Crystal, Space group, System, Method, Result, observed
LiScPdGe, No. 215, -, DFT-r2SCAN, electronic density of states near the Fermi level (within about 0.4 eV) 0.418 states/eV per atom; energy relative to the ordered F-43m structure 270.4 meV/atom, -
VAu4, No. 87, magnetic ordering: UUD, DFT-r2SCAN, electronic density of states near the Fermi level (within about 0.4 eV) 0.540 states/eV per atom; spin polarization P close to the Fermi level 20.55 %; largest atomic spin magnetic moment 2.278 μ_B, "VAu4 (I4/m): ordered moment 1 μB (for V, pulsed-field magnetization)"